DFT results

| crystal | symmetry | system | theory | result | observed |
|---|---|---|---|---|---|
| akimotoite (MgSiO3) | R-3 | +3% biaxial strain in the (0001) plane | PBEsol | calculated band-gap energy 5.17 eV | unstrained MgSiO3 (enstatite, Pbca): band gap 8.8 eV (300 K, normal-incidence specular reflectance) |
| trigonal CdSiAs$_{2}$ | P3m1, trigonal | at p = 2 GPa | LDA | (V − V$_{0}$)/V$_{0}$ -3.036 % | - |
| SnSi3Ge4 | P3m1 | - | PBE | D(E) averaged from about 0.2 eV below to about 0.2 eV above E$_{F}$ 0.086 states/eV per atom | - |
| cubic CdCl$_{2}$ | Fm-3m, cubic | - | PET-MAD-S 1.6+D3(BJ) (machine-learned potential) | volume 22.7 A^3/atom | CdCl2 (R-3m): volume 24.94 Å³/atom (diffraction) |